Computed values

1. Co3NiSi8 [No. 221], Sb-on-Si substitution (SbSi), 1 out of 16: PBE density of states N(E) averaged over approximately EF ± 0.4 eV 0.228 states/eV per atom
2. InAlSeTe [P3m1], Sb substituting for Se (next to 3 Al), 12.5% Sb: HSE06 calculated largest energy gap near the Fermi level 1.091 eV, calculated HOMO-LUMO gap 0.000 eV
3. 3R-molybdenum disulfide [No. 160], free-standing 2D crystal, 2-layer: PBE+D2 calculated smallest direct gap 1.704 eV
4. FeCo4 (001) [No. 71], 12.6 Å thick film: PBE work function φ 4.46 eV
5. CoFe, (110) thin film, approximately 8 Å thick: RPBE net magnetization 2.24 μB per atom
6. Si3C2Ge [Imm2], (100) surface, 4.8 Å film: r²SCAN work function φ 5.34 eV
7. diamond cubic Si [Fd-3m], N substituting for Si, 1 in 54: r²SCAN (remark: doubtful) total spin moment ms of the cell 0.249 μB, largest local magnetic moment (spin contribution) 0.017 μB
8. ZnTe [F-43m], (110) surface, 6.4 Å film: LDA+U (remark: doubtful: it includes the strain energy of another functional's geometry) γ_surf 0.47 J m-2 [experimental value: surface energy 0.56 J/m² ((110) face, fracture energy, fracture experiments)]
9. MgCu2-type HfMo2, Ti-on-Mo substitution (TiMo), 1 out of 16: PBEsol substitution energy E_sub -0.03 eV
10. HfZrO4 [P21/m]: LAK (remark: doubtful: it includes the strain energy of another functional's geometry) formation energy per atom -3.84 eV atom⁻¹
11. Al2NP (11-20) [No. 156], 5.2 Å thick film: BLYP electron affinity 3.66 eV
12. HfZr3CN3 [No. 38], neutral C vacancy (VC), 32-atom simulation cell, with respect to the elemental phases: PBEsol defect formation energy 1.75 eV
13. antifluorite lithium oxide (111), 5.3 Å thick film: MS2 calculated smallest direct gap 2.995 eV
14. rhombohedral silver antimony telluride (11-20), 8.6 Å thick film: PBE calculated E_gap 0.00 eV [experimental value: bulk AgSbTe2 (alloy, Fm-3m): optical gap 0.38 eV (295 K, infrared diffuse reflectance onset)]
15. CuAu-ordered AlGaN2 [P-4m2]: PBEsol volume 10.9 Å^3/atom
16. bismuth telluride (Bi2Te3) [No. 166], free-standing 2D crystal, 3-layer: PBE+rVV10L electron affinity 4.57 eV [experimental value: Bi2Te3 (R-3m): electron affinity 5.2 eV]
17. osbornite (titanium nitride), (110) surface, 4.5 Å thick film: PBEsol work function φ 3.26 eV [experimental value: TiN (Fm-3m): work function 3.75 eV]
18. SnSi2O6 [No. 5]: PBE cell length a 9.363 Å, b 4.964 Å, lattice parameter c 5.766 Å, density ρ 3.357 g/cc, mean nearest-neighbour (NN) spacing 1.669 Å, β (conventional cell) 90.74 °
19. CoCu (11-20) [No. 187], 4.9 Å thick film: PBEsol work function φ 4.58 eV
20. PtPdSe2TeS, sheet: PBE0@PBE calculated E_gap 2.72 eV
21. YSc3In2P3N3 [No. 12]: MACE-MPA-0 (machine-learned potential) (remark: doubtful: the cell and its end members may not have kept one structure) mixing enthalpy with respect to C2/m YSc3In2N6 and C2/m YSc3In2P6 196.2 meV atom⁻¹
22. L21 Co2FeSi: PBEsol (remark: doubtful) density of states N(E) averaged over approximately EF ± 0.4 eV 0.791 states/eV per atom, near-EF spin polarization -48.64 %
23. GeSiO4 (010) [No. 14], 6.5 Å thick film: PBE electron affinity 5.62 eV
24. KCo2In9 [No. 191], neutral Co vacancy (VCo), 24-atom simulation cell, with respect to the elemental phases: r²SCAN (remark: doubtful) defect formation energy 0.43 eV